Calculated properties

formula & symmetry & system & method & result & experimental value \\
\hline
Pt5Zn3 & Cmmm & - & PBEsol & unit-cell edge length a 7.344 Å; lattice parameter b 7.905 Å; lattice constant c 3.945 Å; crystallographic density D$_{x}$ 16.99 g/cm^3; average nearest-neighbor distance ⟨d$_{NN}$⟩ 2.658 Å & - \\
SnTaS$_{2}$Se$_{2}$ & P$\bar{3}$m1 & - & rVV10 & unit-cell edge length a 3.647 Å; lattice constant c 12.08 Å; crystallographic density D$_{x}$ 6.229 g/cm^3; average nearest-neighbor distance ⟨d$_{NN}$⟩ 2.627 Å & - \\
Zr$_{3}$GeO$_{8}$ & I$\bar{4}$2m & at 1.5 GPa & HSE06 & unit-cell edge length a 4.994 Å; lattice constant c 10.42 Å; crystallographic density D$_{x}$ 6.060 g/cm^3; average nearest-neighbor distance ⟨d$_{NN}$⟩ 1.937 Å; minimum first-shell coordination distance d$_{min}$ of O 1.770 Å; longest center-to-vertex distance in the O coordination polyhedron 2.163 Å & Zr3GeO8 (I-42m) at ambient pressure: a = 5.005, c = 10.452 Å (diffraction) \\
NiRu$_{3}$Zr$_{2}$Si$_{2}$Ge & Amm2 & - & r²SCAN & unit-cell edge length a 3.823 Å; lattice parameter b 10.72 Å; lattice constant c 6.636 Å; crystallographic density D$_{x}$ 8.222 g/cm^3; average nearest-neighbor distance ⟨d$_{NN}$⟩ 2.494 Å & - \\
FeTeCl$_{7}$ & P1 & - & r2SCAN+D3(BJ) & unit-cell edge length a 6.442 Å; lattice parameter b 8.279 Å; lattice constant c 9.807 Å; crystallographic density D$_{x}$ 2.836 g/cm^3; average nearest-neighbor distance ⟨d$_{NN}$⟩ 2.246 Å & a = 6.539, b = 8.388, c = 9.966 Å (X-ray diffraction, on the paper's own axes) \\
Ti2Fe2Rh2GaAl & P-4m2 & - & PBEsol & unit-cell edge length a 4.170 Å; lattice constant c 5.899 Å; crystallographic density D$_{x}$ 8.255 g/cm^3; average nearest-neighbor distance ⟨d$_{NN}$⟩ 2.550 Å & - \\
AlAu$_{2}$LaO$_{4}$ & C2/m & - & HSE06 & unit-cell edge length a 12.01 Å; lattice parameter b 3.359 Å; lattice constant c 5.980 Å; crystallographic density D$_{x}$ 8.669 g/cm^3; average nearest-neighbor distance ⟨d$_{NN}$⟩ 1.997 Å; conventional unit cell angle β 97.87 degrees & - \\
ZnAgLaSr & Pm & - & r²SCAN & unit-cell edge length a 4.099 Å; lattice parameter b 4.812 Å; lattice constant c 6.338 Å; crystallographic density D$_{x}$ 5.609 g/cm^3; average nearest-neighbor distance ⟨d$_{NN}$⟩ 3.071 Å & - \\
Cu$_{2}$W$_{3}$Ta & Cmmm & - & r²SCAN & unit-cell edge length a 3.255 Å; lattice parameter b 4.274 Å; lattice constant c 12.87 Å; crystallographic density D$_{x}$ 15.94 g/cm^3; average nearest-neighbor distance ⟨d$_{NN}$⟩ 2.645 Å & - \\
Cu3Ag3Sn2Sb2 & Pm & - & r²SCAN & unit-cell edge length a 5.468 Å; lattice parameter b 4.270 Å; lattice constant c 8.465 Å; crystallographic density D$_{x}$ 8.457 g/cm^3; average nearest-neighbor distance ⟨d$_{NN}$⟩ 2.687 Å; conventional unit cell angle β 98.61 degrees & - \\
AlInSe$_{3}$ & Cmc2$_{1}$ & +1.5% biaxial strain in the (010) plane & HSE06+D3 & unit-cell edge length a 3.976 Å; lattice parameter b 20.31 Å; lattice constant c 6.522 Å; crystallographic density D$_{x}$ 4.776 g/cm^3; average nearest-neighbor distance ⟨d$_{NN}$⟩ 2.454 Å; minimum first-shell coordination distance d$_{min}$ of Al 2.371 Å & - \\
Sc$_{2}$Y$_{2}$O & P4/mmm & at 6 GPa & r²SCAN & unit-cell edge length a 4.911 Å; lattice constant c 4.210 Å; crystallographic density D$_{x}$ 4.639 g/cm^3; average nearest-neighbor distance ⟨d$_{NN}$⟩ 2.471 Å; minimum first-shell coordination distance d$_{min}$ of O 2.105 Å; longest center-to-vertex distance in the O coordination polyhedron 2.105 Å & - \\
CuNiLa$_{2}$Ge$_{2}$ & P$\bar{6}$m2 & -1% biaxial strain in the (0001) plane & PBEsol & unit-cell edge length a 4.119 Å; lattice constant c 8.470 Å; crystallographic density D$_{x}$ 7.275 g/cm^3; average nearest-neighbor distance ⟨d$_{NN}$⟩ 2.631 Å; minimum first-shell coordination distance d$_{min}$ of Ge 2.378 Å; longest center-to-vertex distance in the Ge coordination polyhedron 2.378 Å & - \\
GaAs5 & Cc & - & rev-vdW-DF2 & unit-cell edge length a 9.674 Å; lattice parameter b 11.28 Å; lattice constant c 5.788 Å; crystallographic density D$_{x}$ 5.200 g/cm^3; average nearest-neighbor distance ⟨d$_{NN}$⟩ 2.487 Å; conventional unit cell angle β 116.0 degrees & - \\
GdZn$_{2}$ & Fd$\bar{3}$m & - & PBEsol & unit-cell edge length a 7.626 Å; crystallographic density D$_{x}$ 8.626 g/cm^3; average nearest-neighbor distance ⟨d$_{NN}$⟩ 2.851 Å; minimum first-shell coordination distance d$_{min}$ of Zn 2.696 Å; longest center-to-vertex distance in the Zn coordination polyhedron 2.696 Å & - \\
Co$_{3}$Si & P6$_{3}$/mmc & - & r²SCAN & unit-cell edge length a 4.892 Å; lattice constant c 3.909 Å; crystallographic density D$_{x}$ 8.399 g/cm^3; average nearest-neighbor distance ⟨d$_{NN}$⟩ 2.411 Å; minimum first-shell coordination distance d$_{min}$ of Co 2.410 Å; longest center-to-vertex distance in the Co coordination polyhedron 2.449 Å & a = 4.98, c = 4.07 Å (powder) \\
Hg2Pb2SnSe5 & I4/mmm & at 4 GPa & r²SCAN & unit-cell edge length a 4.150 Å; lattice constant c 29.10 Å; crystallographic density D$_{x}$ 8.808 g/cm^3; average nearest-neighbor distance ⟨d$_{NN}$⟩ 2.873 Å; mean bond length between the Hg site and its 6 nearest neighbours 2.915 Å & - \\
PdNb$_{2}$ & P4/nmm & - & r²SCAN & unit-cell edge length a 3.303 Å; lattice constant c 9.350 Å; crystallographic density D$_{x}$ 9.516 g/cm^3; average nearest-neighbor distance ⟨d$_{NN}$⟩ 2.752 Å & - \\
CH$_{7}$N$_{7}$O$_{4}$ & Pc & +3.6% biaxial strain in the (001) plane & r2SCAN+D3(BJ) & unit-cell edge length a 3.511 Å; lattice parameter b 7.542 Å; lattice constant c 13.28 Å; crystallographic density D$_{x}$ 1.716 g/cm^3; average nearest-neighbor distance ⟨d$_{NN}$⟩ 1.117 Å; minimum first-shell coordination distance d$_{min}$ of H 1.007 Å & CH7N7O4 (Pc): a = 3.599 Å (single crystal, 293 K, single-crystal X-ray diffraction, on the paper's own axes) \\
Pt$_{2}$Sc$_{3}$Mg & P4/mmm & - & r²SCAN & unit-cell edge length a 3.395 Å; lattice constant c 10.03 Å; crystallographic density D$_{x}$ 7.889 g/cm^3; average nearest-neighbor distance ⟨d$_{NN}$⟩ 2.878 Å & - \\
SnHgCuAgTe$_{4}$ & I$\bar{4}$ & - & r²SCAN & unit-cell edge length a 6.403 Å; lattice constant c 12.50 Å; crystallographic density D$_{x}$ 6.486 g/cm^3; average nearest-neighbor distance ⟨d$_{NN}$⟩ 2.662 Å; minimum first-shell coordination distance d$_{min}$ of Hg 2.867 Å; longest center-to-vertex distance in the Hg coordination polyhedron 2.867 Å & - \\
Cu$_{6}$Ni & C2/m & +0.75% uniaxial strain along [010] & r²SCAN & unit-cell edge length a 8.340 Å; lattice parameter b 2.536 Å; lattice constant c 7.499 Å; crystallographic density D$_{x}$ 9.253 g/cm^3; average nearest-neighbor distance ⟨d$_{NN}$⟩ 2.496 Å; minimum first-shell coordination distance d$_{min}$ of Ni 2.491 Å & - \\
NbTiC$_{2}$ & P4/mmm & - & r²SCAN & unit-cell edge length a 3.123 Å; lattice constant c 4.408 Å; crystallographic density D$_{x}$ 6.366 g/cm^3; average nearest-neighbor distance ⟨d$_{NN}$⟩ 2.204 Å & - \\
Co6SiGe3 & Cm & -2.4% uniaxial strain along [001] & r²SCAN & unit-cell edge length a 11.65 Å; lattice parameter b 3.854 Å; lattice constant c 6.469 Å; crystallographic density D$_{x}$ 8.250 g/cm^3; average nearest-neighbor distance ⟨d$_{NN}$⟩ 2.275 Å; minimum first-shell coordination distance d$_{min}$ of Si 2.224 Å & - \\
Zn$_{2}$OCl$_{2}$ & Fddd & +1.5% uniaxial strain along [001] & HSE06 & unit-cell edge length a 6.551 Å; lattice parameter b 9.954 Å; lattice constant c 10.68 Å; crystallographic density D$_{x}$ 4.151 g/cm^3; average nearest-neighbor distance ⟨d$_{NN}$⟩ 2.179 Å; minimum first-shell coordination distance d$_{min}$ of Cl 2.447 Å & - \\
Sn$_{3}$Pt$_{2}$IrRu$_{3}$Ti$_{3}$ & Imm2 & +1.5% uniaxial strain along [100] & r²SCAN & unit-cell edge length a 4.216 Å; lattice parameter b 12.35 Å; lattice constant c 7.308 Å; crystallographic density D$_{x}$ 12.09 g/cm^3; average nearest-neighbor distance ⟨d$_{NN}$⟩ 2.732 Å; minimum first-shell coordination distance d$_{min}$ of Ti 2.712 Å & - \\
Li9NTe3 & Pm-3m & - & PBEsol & unit-cell edge length a 6.031 Å; crystallographic density D$_{x}$ 3.476 g/cm^3; average nearest-neighbor distance ⟨d$_{NN}$⟩ 2.354 Å & - \\
La2CoAg & P21/m & -1.5% uniaxial strain along [010] & r²SCAN & unit-cell edge length a 5.925 Å; lattice parameter b 4.478 Å; lattice constant c 8.170 Å; crystallographic density D$_{x}$ 7.290 g/cm^3; average nearest-neighbor distance ⟨d$_{NN}$⟩ 2.783 Å; minimum first-shell coordination distance d$_{min}$ of La 2.667 Å & - \\
zirconium titanate (ZrTiO$_{4}$) & P$\bar{4}$2$_{1}$m & -1% uniaxial strain along [001] & PBEsol & unit-cell edge length a 4.739 Å; lattice constant c 6.137 Å; crystallographic density D$_{x}$ 4.895 g/cm^3; average nearest-neighbor distance ⟨d$_{NN}$⟩ 1.967 Å; minimum first-shell coordination distance d$_{min}$ of Ti 1.935 Å; longest center-to-vertex distance in the Ti coordination polyhedron 2.016 Å & unstrained ZrTiO4 (orthorhombic, Pbcn): density 5.15 g/cm³ (theoretical density from unit cell) \\
alpha-trilithium nitride & - & +1.2% biaxial strain in the (0001) plane & PBEsol & unit-cell edge length a 3.652 Å; lattice constant c 3.845 Å; crystallographic density D$_{x}$ 1.302 g/cm^3; average nearest-neighbor distance ⟨d$_{NN}$⟩ 2.016 Å; minimum first-shell coordination distance d$_{min}$ of N 1.922 Å; longest center-to-vertex distance in the N coordination polyhedron 2.109 Å & unstrained Li3N (P6/mmm): a = 3.665, c = 3.889 Å, density 1.3 g/cm³ \\
AlCo3 & Pm-3m & - & PBEsol & unit-cell edge length a 3.527 Å; crystallographic density D$_{x}$ 7.715 g/cm^3; average nearest-neighbor distance ⟨d$_{NN}$⟩ 2.494 Å; minimum first-shell coordination distance d$_{min}$ of Co 2.494 Å; longest center-to-vertex distance in the Co coordination polyhedron 2.494 Å & - \\
Ti6RhPd & Pm-3 & - & PBEsol & unit-cell edge length a 4.976 Å; crystallographic density D$_{x}$ 6.690 g/cm^3; average nearest-neighbor distance ⟨d$_{NN}$⟩ 2.553 Å & - \\